Calculated properties

Within PBEsol, L12 ScPd3 (Pm-3m) is found to have a crystal density of 9.857 g cm⁻³, a mean NN distance of 2.789 Å, a unit-cell edge length a of 3.944 Å and a ⟨dNN⟩ (Sc site, 12-fold coordination) of 2.789 Å. In experiments on it, a = 3.969 Å (diffraction).